Formula, Symmetry, System, lab value, Theory, Remark, Result
ordered Hf0.5Zr0.5CoZn, #6, -, -, GGA-PBEsol, -, density of states within about 0.4 eV of the Fermi level 0.598 states/eV per atom; energy of mixing from ZrCoZn and HfCoZn in the Cmcm structure 1.001 meV/atom
chalcopyrite copper gallium sulfide, -, "Au_Ga center, 12.5% Au substitution", -, r²SCAN, -, lattice constant a 5.313 Å; lattice constant c 10.63 Å; mean distance from the doped site to its 4 nearest neighbours 2.432 Å; change in volume per atom 0.932 %
hexagonal Laves phase NbCr2, -, -, "a = 4.93, c = 8.12 Å (experimental value quoted from Pearson's Handbook), density 7.6 g/cm³ (C14)", r²SCAN, -, lattice constant a 4.868 Å; lattice constant c 8.010 Å; density 7.957 g/cm³; mean distance to the nearest neighbour 2.551 Å; shortest distance between two atoms 2.391 Å
Ba-Ag compound BaAg2, #191, -, -, HSE12, -, calculated band gap 0.00 eV
zirconium niobium nickel phosphide ZrNbNiP, #11, -, -, r²SCAN, -, shortest distance between two atoms 2.238 Å
Mg-Pt-Ni compound Mg8Pt2Ni, #12, "(110) surface, 4.3 Å thin film", -, GGA-PBEsol, -, work function 3.07 eV
NpAsS, P4/nmm, "(100) surface, 7.6 Å film", -, r²SCAN, -, surface energy 1.07 J/m²
Hf2SnS2Se4, #156, "P_Se center (site 2 of 4), 1/16 substitution", -, r2SCAN+D3(BJ), "doubtful: the moment doesn't fit the electron count, so bands are partly filled on this k-mesh", net spin moment of the cell 0.556 μB; largest spin moment on one atom 0.121 μB